First-principles data

DFT (PBEsol) gives zinc germanium diarsenide (ZnGeAs₂) (C2, no. 5) a volume of 22.4 Å³/atom. In experiments on ZnGeAs2 (I-42d), the volume is 22.40 Å³/atom (diffraction).

HSE06 hybrid DFT predicts that silver thioaluminate (AgAlS₂) (Pna2₁, no. 33) (at 6 GPa) has a calculated smallest direct gap of 3.498 eV. Experiment gives AgAlS2 (I-42d) at ambient pressure a band gap of 3.13 eV (single crystal, room-temperature gap).

HSE06+D3(BJ) gives Hf1 Pt1 Se6 Zr1 (P3m1, no. 156) a volume of 22.5 Å³/atom.

r2SCAN meta-GGA predicts that Ta2V4C3N3 (P3m1) (on the lattice of Ta2Nb4C3N3) has a mean distance to the nearest neighbour of 2.193 Å and a mean distance from the V site to its 6 nearest neighbours of 2.203 Å.

DFT (PBEsol) predicts that Al1 Cu1 Pt2 (P4mm, no. 99) has a resistivity times mean free path, ρλ (in the basal plane) of 10.07 10⁻¹⁶ Ω m² and a resistivity times mean free path, ρλ (along c) of 35.00 10⁻¹⁶ Ω m².

r2SCAN meta-GGA predicts that Al3NAs2 (I-4m2) (at 8 GPa) has a calculated band gap of 0.86 eV.

rVV10 gives Nb1 S3 Te1 Zr1 (P3m1, no. 156) an elastic constant C33 of 48.86 GPa, an elastic constant C44 of 11.79 GPa and a Poisson's ratio (Hill average) of 0.242.

r2SCAN meta-GGA predicts that Al2 Co1 Ga1 (Cmcm, no. 63) has a calculated band gap of 0.00 eV.

PET-MAD-S 1.6 (machine-learned potential) gives Hg2 S5 Zn3 (R3m, no. 160) an elastic constant C44 of 18.78 GPa, a Poisson's ratio (Hill average) of 0.346, a longitudinal speed of sound in a polycrystal of 4.091 km/s, a transverse speed of sound in a polycrystal of 1.986 km/s and an elastic Debye temperature of 237.1 K.

TPSS predicts that copper germanium telluride (Cu₂GeTe₃) (Imm2, no. 44) has a density of states within about 0.2 eV of the Fermi level of 0.169 states/eV per atom.

DFT (PBEsol) gives As1 Bi1 O8 Ta2 (P1̄, no. 2) a transverse speed of sound in a polycrystal of 2.512 km/s and an elastic Debye temperature of 350.3 K.

DFT (PBEsol) gives CaMgAgY (F-43m) (+1.2% uniaxial strain along [110]) a lowest optical phonon at the zone centre (negative if imaginary) of 68.81 cm⁻¹.

DFT-LDA predicts that Ge1 Mg6 O8 (Fm3̄m, no. 225) has a mean electron effective mass of 0.36 m_e.

MACE-MPA-0 (machine-learned potential) gives K1 Li2 Rb1 Se2 (P4mm, no. 99) (-3% biaxial strain in the (110) plane) a volume of 24.8 Å³/atom.

HSE06 hybrid DFT gives CZSiS (Cu₂ZnSiS₄) (Pmn2₁, no. 31) (at 5 GPa) a calculated smallest direct gap of 2.936 eV. In the lab, Cu2ZnSiS4 (wurtz-stannite, Pmn21) at ambient pressure shows a smallest direct gap of 3.48 eV (single crystal, E parallel to c, extrapolated to 0 K, piezoreflectance).

r2SCAN meta-GGA gives LaYSc2Au4Al4 (C2/m) (on the lattice of LaYSc2Au4Ga4) a density of states within about 0.4 eV of the Fermi level of 0.464 states/eV per atom.

optB86b-vdW+U gives La1 Mn1 O6 Sb1 (P312, no. 149) (-1% biaxial strain in the (10-10) plane) a largest spin moment on one atom of 2.995 μB.

SevenNet-l3i5 (machine-learned potential) gives Al2 S1 Se1 Te1 (Cc, no. 9) (on the lattice of Ga2SeSTe) a lowest optical phonon at the zone centre (negative if imaginary) of 39.88 cm⁻¹.

rVV10 predicts that I2 Sr2 Te1 (P3̄m1, no. 164) (-1% biaxial strain in the (0001) plane) (remark: without LO-TO splitting) has a highest zone-center phonon frequency of 152 cm-1.

HISS gives Ca1 Y3 (Pmm2, no. 25) (remark: doubtful: it includes the strain energy of another functional's geometry) an energy relative to the P-6m2 structure of 84.36 meV/atom.

PET-OMat-S (machine-learned potential) gives NaAgSeTe2 (C2/c) a volume of 31.2 Å³/atom.

DFT (PBEsol) gives Ag6 Ca3 In2 Sr1 (R3m, no. 160) a lowest optical phonon at the zone centre (negative if imaginary) of 53.61 cm⁻¹.

AFQMC predicts that cubic boron monoarsenide has a volume of 13.6 Å³/atom. When BAs (F-43m) is measured, the volume is 13.63 Å³/atom (diffraction).

SevenNet-l3i5+D3(BJ) (machine-learned potential) predicts that Hg6 S2 Se1 Te3 (P1, no. 1) has a formation energy of -0.14 eV/atom.